Compound  Symmetry  expt.  Functional  Average volume per atom [Å³ per atom]
trigonal beryllium aluminate  P-3m1, trigonal  BeAl2O4 (Pnma): volume 8.16 Å³/atom (diffraction)  r²SCAN  8
KTmZrSe4  P2/c  -  r2SCAN+rVV10  30
tetragonal PbAu2O4  I4_1/a, tetragonal  -  r²SCAN  14
Y8AlSi2O16(AsO4)  P1  -  r²SCAN  14
rhombohedral gadolinium borate  R-3c, rhombohedral  GdBO3 (P63/mmc): volume 12.60 Å³/atom (diffraction)  r²SCAN  12
rhombohedral Pb4O7  R-3, rhombohedral  -  HSE06  18
trigonal Au2AlO2  P-3m1, trigonal  -  r²SCAN  12
orthorhombic palladium(II) fluoride  Pbcn, orthorhombic  PdF2 (P42/mnm): volume 13.87 Å³/atom (diffraction)  HSE06  14
tetragonal La2SnSb2Te3  P4/nmm, tetragonal  -  GGA-PBEsol  30
KXe34F  P-6m2  -  rev-vdW-DF2  56
orthorhombic CsIrPtSiAs  C222_1, orthorhombic  -  r²SCAN  24
orthorhombic KLiSr2(O2)F4  Cmc2_1, orthorhombic  -  r2SCAN+rVV10  15
Co2Ge3TaO12  Cmm2  -  r2SCAN+U  10
Hf4Pb2C3  P-6m2  -  r²SCAN  17
KLa4P3Te2  R-3m  -  HSE06  32
rhombohedral LiMgHf2B5  R-3m, rhombohedral  -  r²SCAN  12
tetragonal Y2Ta2O5N2  I4_1/amd, tetragonal  -  r²SCAN  13
monoclinic Cu5Sc3In2O10  C2/m, monoclinic  -  r²SCAN  13
cubic Ba4Sc3NpO12  Im-3m, cubic  -  r²SCAN  15
Ru3Ge4As3  R-3m  -  r²SCAN  16
rhombohedral In4W6N9  R3m, rhombohedral  -  r2SCAN+rVV10  12
orthorhombic CrGaB  Cmcm, orthorhombic  -  r²SCAN  10
tetragonal BaSrSb  I4/mmm, tetragonal  -  r2SCAN+rVV10  40
triclinic W3SeF16  P-1, triclinic  -  r2SCAN+rVV10  15